Compound & Space group & Case & Theory & Remark & Result & observed \\
\hline
rhombohedral Fe₂CoPd₃Ni₂ & R3m & - & r²SCAN & - & lattice parameter along the a axis 2.648 Å; c-axis length 50.59 Å; density ρ 9.845 g/cc; mean distance to the closest neighbouring atom 2.532 Å; smallest first-neighbour distance of palladium 2.616 Å; d_max from Pd to its first coordination shell 2.843 Å & - \\
orthorhombic MgLaIrGe₂ & F222 & I-4m2 ordered phase & r²SCAN & - & lattice parameter along the a axis 5.942 Å; lattice parameter b 5.947 Å; c-axis length 11.13 Å; density ρ 8.451 g/cc; mean distance to the closest neighbouring atom 2.711 Å & - \\
monoclinic Zr₃CoSi₃ & C2/m & - & r²SCAN & - & lattice parameter along the a axis 9.948 Å; lattice parameter b 3.842 Å; c-axis length 12.82 Å; density ρ 6.032 g/cc; mean distance to the closest neighbouring atom 2.496 Å; conventional unit-cell parameter β 110.6 degrees & - \\
orthorhombic Na₄Ga₃Ge & Pmm2 & - & PBEsol & - & lattice parameter along the a axis 4.277 Å; lattice parameter b 4.530 Å; c-axis length 10.66 Å; density ρ 3.005 g/cc; mean distance to the closest neighbouring atom 2.789 Å & - \\
monoclinic Ni₅Ge & C2/m & under biaxial strain of -1% in the (100) plane & r²SCAN & - & lattice parameter along the a axis 7.815 Å; lattice parameter b 3.524 Å; c-axis length 4.906 Å; density ρ 9.418 g/cc; mean distance to the closest neighbouring atom 2.434 Å; smallest first-neighbour distance of nickel 2.425 Å & - \\
monoclinic TiTa₂Se₄ & C2/m & - & r²SCAN & - & lattice parameter along the a axis 14.05 Å; lattice parameter b 3.471 Å; c-axis length 6.319 Å; density ρ 8.607 g/cc; mean distance to the closest neighbouring atom 2.603 Å; conventional unit-cell parameter β 114.7 degrees & - \\
orthorhombic Ni₃HgAlGa & Pmmm & under biaxial strain of +0.5% in the (001) plane & r²SCAN & - & lattice parameter along the a axis 2.950 Å; lattice parameter b 5.781 Å; c-axis length 9.169 Å; density ρ 10.05 g/cc; mean distance to the closest neighbouring atom 2.504 Å; smallest first-neighbour distance of gallium 2.434 Å & - \\
rhombohedral Pb₄S₂SeTe & R-3m & ordered R-3m structure with 40% unlike-atom pairs & r²SCAN & - & lattice parameter along the a axis 4.360 Å; c-axis length 42.66 Å; density ρ 7.800 g/cc; mean distance to the closest neighbouring atom 3.047 Å & - \\
monoclinic Ga₃Al₃Sb₂PAs₃ & Cm & -1.5% [100] uniaxial strain & HSE06 & - & lattice parameter along the a axis 6.985 Å; lattice parameter b 12.35 Å; c-axis length 7.083 Å; density ρ 4.530 g/cc; mean distance to the closest neighbouring atom 2.446 Å; smallest first-neighbour distance of phosphorus 2.355 Å & - \\
orthorhombic MnMoAs₂ & Pmn2₁ & parallel spins & PBEsol & - & lattice parameter along the a axis 3.320 Å; lattice parameter b 5.799 Å; c-axis length 6.319 Å; density ρ 8.209 g/cc; mean distance to the closest neighbouring atom 2.452 Å & - \\
monoclinic TiNb₄ & C2/m & +0.8% [100] uniaxial strain & r²SCAN & - & lattice parameter along the a axis 13.95 Å; lattice parameter b 4.602 Å; c-axis length 2.815 Å; density ρ 7.801 g/cc; mean distance to the closest neighbouring atom 2.810 Å; smallest first-neighbour distance of titanium 2.815 Å & - \\
FePSe4 & C2/m & - & r2SCAN+rVV10 & - & lattice parameter along the a axis 11.94 Å; lattice parameter b 3.426 Å; c-axis length 6.061 Å; density ρ 5.469 g/cc; mean distance to the closest neighbouring atom 2.396 Å; conventional unit-cell parameter β 99.63 degrees & - \\
triclinic FeTeCl₇ & P1 & under 4 GPa & r2SCAN+D3(BJ) & - & lattice parameter along the a axis 6.047 Å; lattice parameter b 7.841 Å; c-axis length 9.223 Å; density ρ 3.388 g/cc; mean distance to the closest neighbouring atom 2.233 Å; smallest first-neighbour distance of chlorine 2.116 Å & FeTeCl7 (P1): a = 6.539, b = 8.388, c = 9.966 Å (X-ray diffraction, on the paper's own axes) \\
rhombohedral VSn₂S₆ & R-3 & - & r2SCAN+D3(BJ) & - & lattice parameter along the a axis 6.228 Å; c-axis length 17.16 Å; density ρ 4.155 g/cc; mean distance to the closest neighbouring atom 2.423 Å & - \\
triclinic C₁₇H₂₂B₁₀ & P-1 & under 1.5 GPa & rVV10 & doubtful & lattice parameter along the a axis 6.511 Å; c-axis length 12.11 Å; change in cell volume -8.011 % & C17H22B10 (P-1): a = 6.971, b = 11.76, c = 12.98 Å (single crystal, 293 K, single-crystal X-ray diffraction, on the paper's own axes) \\
Mn2Fe3Tl4 & P-3m1 & at 12 GPa & r²SCAN & - & lattice parameter along the a axis 4.426 Å; c-axis length 8.536 Å; density ρ 12.55 g/cc; mean distance to the closest neighbouring atom 2.659 Å; avg. NN distance at the Tl site (14 neighbors) 2.944 Å & - \\
monoclinic Sn₂SeTe & Cm & +0.5% [100] uniaxial strain & r2SCAN+rVV10 & - & lattice parameter along the a axis 12.03 Å; lattice parameter b 4.322 Å; c-axis length 4.634 Å; density ρ 6.122 g/cc; mean distance to the closest neighbouring atom 2.803 Å; smallest first-neighbour distance of tellurium 2.975 Å & - \\
cubic BaTiO₃ & Pm-3m & under 12 GPa & r²SCAN & - & lattice parameter along the a axis 3.920 Å; density ρ 6.426 g/cc; mean distance to the closest neighbouring atom 2.123 Å & BaTiO3 (cubic perovskite, Pm-3m) at ambient pressure: a = 4.012 Å (above 200 C); BaTiO3 (cubic, Pm-3m) at ambient pressure: density 6.02 g/cm³ \\
monoclinic Zn₂SSe & Cm & +1% [100] uniaxial strain & r²SCAN & - & lattice parameter along the a axis 14.62 Å; lattice parameter b 3.895 Å; c-axis length 6.760 Å; density ρ 4.734 g/cc; mean distance to the closest neighbouring atom 2.370 Å; smallest first-neighbour distance of sulfur 2.332 Å & - \\
NiCo2Ge2 & P4/mbm & at 5 GPa & r²SCAN & - & lattice parameter along the a axis 6.607 Å; c-axis length 2.668 Å; density ρ 9.178 g/cc; mean distance to the closest neighbouring atom 2.346 Å; smallest first-neighbour distance of cobalt 2.311 Å; d_max from Co to its first coordination shell 2.879 Å & - \\
orthorhombic CoAl₂SO₈ & Cmmm & under biaxial strain of -0.8% in the (001) plane & HSE06 & - & lattice parameter along the a axis 5.817 Å; lattice parameter b 6.180 Å; c-axis length 5.500 Å; density ρ 4.585 g/cc; mean distance to the closest neighbouring atom 1.705 Å; smallest first-neighbour distance of aluminum 1.803 Å & - \\
monoclinic K₂SnSeTe & P2₁/m & - & r²SCAN & - & lattice parameter along the a axis 9.205 Å; lattice parameter b 4.481 Å; c-axis length 9.789 Å; density ρ 3.398 g/cc; mean distance to the closest neighbouring atom 2.943 Å; conventional unit-cell parameter β 102.4 degrees & - \\
tetragonal Pt₂NiAl₃ & P-4m2 & under 4 GPa & r²SCAN & - & lattice parameter along the a axis 4.028 Å; c-axis length 5.930 Å; density ρ 9.144 g/cc; mean distance to the closest neighbouring atom 2.499 Å; smallest first-neighbour distance of nickel 2.505 Å; d_max from Ni to its first coordination shell 2.505 Å & - \\
rhombohedral In₇N₂P₂Sb₃ & R3m & - & r²SCAN & - & lattice parameter along the a axis 4.175 Å; c-axis length 73.18 Å; density ρ 5.677 g/cc; mean distance to the closest neighbouring atom 2.474 Å & - \\
tetragonal La₂Cu₃ZnSn₄ & P-4m2 & under biaxial strain of +1.5% in the (001) plane & r²SCAN & - & lattice parameter along the a axis 4.575 Å; c-axis length 10.60 Å; density ρ 7.547 g/cc; mean distance to the closest neighbouring atom 2.770 Å; smallest first-neighbour distance of copper 2.533 Å; d_max from Cu to its first coordination shell 2.686 Å & - \\
orthorhombic TiNbCo₂Cu & Ama2 & - & r²SCAN & - & lattice parameter along the a axis 5.855 Å; lattice parameter b 9.586 Å; c-axis length 9.568 Å; density ρ 7.971 g/cc; mean distance to the closest neighbouring atom 2.433 Å & - \\
orthorhombic AgCu₂O₄ & Imma & under biaxial strain of -1.5% in the (010) plane & r²SCAN & doubtful: two programs disagree under PBEsol & lattice parameter along the a axis 5.897 Å & - \\
trigonal Ta₂TiSi₃C₆ & P3m1 & under biaxial strain of +1% in the (11-20) plane & r²SCAN & - & lattice parameter along the a axis 3.229 Å; c-axis length 16.39 Å; density ρ 6.403 g/cc; mean distance to the closest neighbouring atom 1.964 Å; smallest first-neighbour distance of titanium 1.995 Å; d_max from Ti to its first coordination shell 2.143 Å & - \\
rhombohedral GeBi₆Te₁₀ & R-3m & - & r2SCAN+D3(BJ) & - & lattice parameter along the a axis 4.366 Å; c-axis length 104.8 Å; density ρ 7.494 g/cc; mean distance to the closest neighbouring atom 3.069 Å; smallest first-neighbour distance of bismuth 3.054 Å; d_max from Bi to its first coordination shell 3.265 Å & a = 4.357, c = 101.911 Å (trigonal, XRD), density 7.769 g/cm³ (trigonal, calculated from lattice parameters) \\
tetragonal CaFe₂Si₂ & I4/mmm & -3% [001] uniaxial strain & PBEsol & - & lattice parameter along the a axis 3.941 Å; c-axis length 9.552 Å; density ρ 4.654 g/cc; mean distance to the closest neighbouring atom 2.413 Å; smallest first-neighbour distance of iron 2.247 Å; d_max from Fe to its first coordination shell 2.247 Å & unstrained CaFe2Si2 (I4/mmm): a = 3.939 Å (powder X-ray diffraction) \\
rhombohedral Sn₃Ge₁₂Si & R3m & - & r²SCAN & - & lattice parameter along the a axis 4.130 Å; c-axis length 80.91 Å; density ρ 5.233 g/cc; mean distance to the closest neighbouring atom 2.488 Å & - \\
trigonal InSb₄Te₇ & P-3m1 & - & r2SCAN+D3(BJ) & - & lattice parameter along the a axis 4.287 Å; c-axis length 24.16 Å; density ρ 6.457 g/cc; mean distance to the closest neighbouring atom 3.034 Å; smallest first-neighbour distance of tellurium 3.002 Å; d_max from Te to its first coordination shell 3.173 Å & - \\